{"compound": "Ge₂Te₅", "space_group": "C2/m", "method": "r2SCAN", "volume [Å³/atom]": 33.3}
{"compound": "Zr₂Sn", "space_group": "Pnma", "method": "PET-MAD-S 1.6 (machine-learned potential)", "volume [Å³/atom]": 22.4}
{"compound": "Ti₄WCu₃", "space_group": "P4/mmm", "method": "PBEsol", "volume [Å³/atom]": 14.5}
{"compound": "UAsSe", "space_group": "P4/nmm", "measured": "volume 22.11 Å³/atom (diffraction)", "method": "AM05", "volume [Å³/atom]": 20.7}
{"compound": "RuZrNbN₂", "space_group": "R3m", "system": "uniaxial strain ε = -3% along [0001]", "method": "MACE-MPA-0 (machine-learned potential)", "volume [Å³/atom]": 12.3}
{"compound": "Nb₂P₃", "space_group": "Cmcm", "method": "PET-MAD-S 1.6 (machine-learned potential)", "volume [Å³/atom]": 16.0}
{"compound": "Sn₃CdO₄", "space_group": "R3̄m", "method": "PBEsol", "volume [Å³/atom]": 15.3}
{"compound": "Cs2NaScCl6 double perovskite", "space_group": "Fm-3m", "method": "MACE-MPA-0 (machine-learned potential)", "volume [Å³/atom]": 30.3}
{"compound": "Cu3SbSe4", "space_group": "I-42m", "measured": "volume 22.59 Å³/atom (diffraction)", "method": "OFR2", "volume [Å³/atom]": 22.3}
{"compound": "LaTaN₂O", "space_group": "Fmmm", "system": "uniaxial strain ε = -1.5% along [100]", "method": "r2SCAN", "volume [Å³/atom]": 13.0}
{"compound": "Cs₂La₂OSe₃", "space_group": "P3m1", "method": "B3LYP", "volume [Å³/atom]": 33.1}
{"compound": "Ag₈CuSn₃", "space_group": "P3m1", "system": "at p = 1 GPa", "method": "HSE06+D3(BJ)", "volume [Å³/atom]": 18.1}
{"compound": "C₂₈H₁₅N₅", "space_group": "P1̄", "system": "at p = 2 GPa", "measured": "C28H15N5 (P-1) at ambient pressure: volume 10.91 Å³/atom (293 K, diffraction)", "method": "rVV10", "volume [Å³/atom]": 9.2}
{"compound": "Mn3MoO6", "space_group": "R-3", "method": "PBEsol", "volume [Å³/atom]": 10.7}
{"compound": "NbMoSe₄", "space_group": "R3m", "system": "at p = 8 GPa", "method": "r2SCAN+D3(BJ)", "volume [Å³/atom]": 18.7}
{"compound": "Ni₅Co₂Sn", "space_group": "I4/mmm", "system": "at p = 2.5 GPa", "method": "HSE06", "remark": "doubtful", "volume [Å³/atom]": 11.8}
{"compound": "iridium monoboride (IrB)", "space_group": "Cmcm", "system": "(010) in-plane biaxial strain of -1.5%", "method": "HSE06", "volume [Å³/atom]": 10.9}
{"compound": "O3-NaScO₂", "space_group": "R3̄m", "measured": "volume 11.77 Å³/atom (diffraction)", "method": "PBEsol", "volume [Å³/atom]": 11.6}
{"compound": "Cu₂ZnO₃", "space_group": "P3̄m1", "method": "MACE-MPA-0 (machine-learned potential)", "volume [Å³/atom]": 9.8}
{"compound": "CuSnSb₂", "space_group": "I4̄2d", "method": "PBEsol", "volume [Å³/atom]": 29.0}
{"compound": "CoRh₆Au", "space_group": "P4/mmm", "method": "r2SCAN", "remark": "not the ground state", "volume [Å³/atom]": 13.9}
{"compound": "TiPd₂", "space_group": "I4/mmm", "system": "at p = 5 GPa", "method": "AM05", "volume [Å³/atom]": 14.5}
{"compound": "ordered AlP₀.₅As₀.₅", "space_group": "R3m", "system": "(101̄0) in-plane biaxial strain of -1.6%", "method": "r2SCAN", "volume [Å³/atom]": 21.2}
{"compound": "MgZn₃Hg₂Te₆", "space_group": "C2", "system": "(001) in-plane biaxial strain of +1.6%", "method": "HSE06", "volume [Å³/atom]": 32.1}